| formula | symmetry | system | observed | functional | remark | EA [eV] |
|---|---|---|---|---|---|---|
| monoclinic ScCu3In2O6 (010) surface | C2/m, #12 | thickness t = 14.8 Å | - | HSE06 hybrid DFT | - | 3.06 |
| boron nitride | - | neutral N vacancy (V_N) in a sheet, 32-atom supercell | - | MS2 | - | 2.38 |
| PbBrI | R3m | sheet, 3 layers | - | DFT-LDA | doubtful | 3.90 |
| alpha-SnSe | Pnma | sheet, 1 layer | SnSe (orthorhombic (GeS-type, Pnma)): electron affinity 4.03 eV ((100) face, photoemission plus optical absorption) | DFT-LDA | - | 3.77 |
| cubic aluminum nitride (110) surface | F-43m, #216 | thickness t = 18.6 Å | AlN (P63mc): electron affinity 1.9 eV | HSE06 hybrid DFT | - | 2.33 |
| Ga2BiSbTe6 | - | 2D sheet | - | DFT (PBE) | doubtful | 4.50 |
| trigonal SnSSe | P3m1, #156 | 2D sheet, 1 layer thick | - | PBE0@PBE | doubtful | 4.53 |
| hexagonal ordered Rb3P0.5As0.5 (11-20) surface | P-6m2, #187 | thickness t = 6.1 Å | - | DFT (PBE) | - | 1.94 |
| stishovite (silica) | P42/mnm, #136 | (110) face, thickness t = 6.0 Å | SiO2 (amorphous): electron affinity 0.9 eV (300 K, approximate) | r2SCAN meta-GGA | - | 3.41 |
| rhombohedral ordered Si0.5Ge0.25Sn0.25 (11-20) surface | R3m, #160 | film thickness: 6.1 Å, termination: H | - | DFT-LDA | - | 3.40 |
| orthorhombic CsYHgSe3 (110) surface | Cmcm, #63 | thickness t = 12.2 Å | - | rev-vdW-DF2 | - | 3.30 |
| rhombohedral ordered InSe0.5S0.5 | R3m, #160 | 2D sheet, 2-layer stack | - | RPBE+D3 | doubtful | 4.71 |
| rhombohedral ordered Ga0.5Al0.5Sb (11-20) surface | R3m, #160 | thickness t = 6.6 Å | - | RPBE | - | 4.57 |
| tetragonal CuPN2 (110) surface | I-42d, #122 | thickness t = 9.3 Å | - | r2SCAN meta-GGA | - | 3.90 |
| LiMgH3 | R3c | (11-20) surface, 5.0 Å film | - | DFT (PBE) | - | 2.18 |
| trigonal ordered SnSe0.5S1.5 | P-3m1, #164 | 2D sheet, 1 layer thick | - | r²SCAN+D3(BJ) | - | 5.20 |
| Re3Se4Cl | P-1 | sheet, 1 layer | - | HSE06@PBE | - | 4.90 |
| h-tungsten trioxide (11-20) surface | P6/mmm, #191 | thickness t = 12.3 Å | WO3 (P21/c): electron affinity 6.4 eV | HSE06 hybrid DFT | - | 6.41 |
| ordered GaSe0.5S0.5 | - | neutral S-on-Se antisite defect (S_Se) in a sheet, 36-atom supercell | - | HSE06 hybrid DFT | doubtful | 3.20 |
| rhombohedral CaInAlO4 (11-20) surface | R3m, #160 | thickness t = 8.5 Å | - | DFT (PBEsol) | - | 3.00 |
| BiSbS3 | - | sheet | - | HSE06 hybrid DFT | - | 5.05 |
| ZrSnS4 | C2/m | sheet, 2 layers | - | DFT-LDA | - | 6.55 |
| tetragonal PbSn4Se5 (110) surface | I4/mmm, #139 | thickness t = 9.0 Å | - | rVV10 | - | 3.98 |
| silicon disulfide | - | Se replacing S (Se_S) in a sheet, 1 out of 24 | - | PBE+D4 | - | 3.86 |